DFT results

Formula & Symmetry & System & lab value & Theory & Remark & Result \\
\hline
Cu2HgTiSe2Te2 & C2 & - & - & MACE-MPA-0 (machine-learned potential) & - & atomic volume 27.1 Å³ per atom \\
rhombohedral Pt4Au3 & #146 & - & - & PET-OMAD-S (machine-learned potential) & - & lowest optical-branch frequency at the BZ center (negative for an imaginary mode) 83.84 cm^-1 \\
monoclinic Mg4SSeTe2 & #12 & - & - & SevenNet-0 (machine-learned potential) & - & bulk modulus B0 56 GPa \\
orthorhombic LiVPO & #51 & - & - & PET-OMat-S (machine-learned potential) & doubtful: it relaxed to a cell whose proportions differ from the given one's by over 8% & Debye temperature from elastic constants 384.4 K \\
Au3InSb2 & Cmcm & +1% uniaxial strain along [100] & - & N12 & - & R(589 nm) 78.16 %; RI at 589 nm 1.757; optical constant k at λ = 589 nm 4.958; RI at 193 nm 0.893; optical constant k at λ = 193 nm 1.837 \\
monoclinic Sn2ReS3Se3 & #8 & - & - & optB86b-vdW & - & DOS within ~0.2 eV of EF 0.251 states/eV per atom \\
hexagonal Ni3Pt & #194 & in the Ni3Fe lattice & - & PBEsol & - & mean nearest-neighbour distance 2.418 Å; average nearest-neighbor distance at the 12-coordinate Pt site 2.475 Å \\
monoclinic ordered Zn4Al0.5Ga0.5 & #12 & -1.5% biaxial strain parallel to (001) & - & r²SCAN & - & lattice constant a 21.93 Å; lattice parameter b 2.811 Å; c-axis lattice parameter 4.768 Å; calculated density 7.018 g/cm3; mean nearest-neighbour distance 2.669 Å; minimum first-shell distance around Zn 2.644 Å \\
stannite Cu2ZnSiTe4 & I-42m & +3% uniaxial strain along [110], other dimensions held & - & HSE06 & - & mean nearest-neighbour distance 2.583 Å; minimum first-shell distance around Si 2.551 Å; longest Si bond length in the first coordination shell 2.562 Å \\
cubic perovskite SrNbO3 & #221 & +1.6% biaxial strain parallel to (111) & - & HSE06 & - & calculated band-gap energy 0.00 eV \\
NbCrP & P-62m & - & - & TM & - & DOS within ~0.2 eV of EF 0.749 states/eV per atom; largest atomic spin magnetic moment 0.000 μB \\
rhombohedral V2GaC & #166 & - & - & PET-MAD-S 1.6 (machine-learned potential) & without LO-TO splitting & top zone-centre optical mode 699 cm^-1 \\
tetragonal HgZn6Te7 & #119 & - & - & PBEsol & - & calculated band-gap energy 0.79 eV \\
cubic Cr4AgCdSe8 & #216 & - & - & r²SCAN & - & formation energy per atom -0.74 eV atom⁻¹ \\
trigonal Sr3Ta2HfO9 & #164 & - & - & MACE-MPA-0 (machine-learned potential) & without LO-TO splitting & top zone-centre optical mode 680 cm^-1 \\
tetragonal Ta4Os2NiPdSn4 & #82 & (001) biaxial strain, ε∥ = +3%, ε⊥ = 0 & - & r²SCAN+rVV10 & - & effective mass of electrons 0.80 m0 \\
monoclinic CaGeCl4 & #12 & - & - & r²SCAN+rVV10 & - & average nearest-neighbor distance at the 6-coordinate Ge site 2.684 Å \\
tetragonal Sc3Ag2Hg & #123 & - & - & PET-OMat-S (machine-learned potential) & - & atomic volume 20.9 Å³ per atom \\
tetragonal KGaSe2 & #122 & - & - & MS2 & - & hole conductivity effective mass (directional harmonic mean) 0.658 m0 \\
ZnHgSe2 & P21/m & - & - & rev-vdW-DF2 & - & atomic volume 26.2 Å³ per atom \\
orthorhombic HfMnCoPt & #47 & - & - & r²SCAN & doubtful: it relaxed to a cell whose proportions differ from the given one's by over 8% & DOS within ~0.2 eV of EF 0.457 states/eV per atom; Fermi velocity averaged over the Fermi surface 4.747 10⁵ m/s; spin polarization near the Fermi level 35.13 %; shear modulus (VRH average) 73.08 GPa; Hill-averaged Young's modulus 190.4 GPa; largest atomic spin magnetic moment 3.958 μB \\
NbMo3Se2Te6 & P3m1 & - & - & rev-vdW-DF2 & - & formation energy per atom -0.37 eV atom⁻¹ \\
Mn4NiAl5 & P4/mmm & -2% biaxial strain in the (100) plane & unstrained Ni0.2Mn0.8Al (alloy, Pm-3m): saturation moment per atom = 0.62 μB (4 K, vibrating sample magnetometry) & PBEsol & - & magnetic moment per atom 0.85 Bohr magnetons per atom \\
hexagonal Ag2B & #194 & - & - & r²SCAN-L & - & DOS within ~0.2 eV of EF 0.381 states/eV per atom \\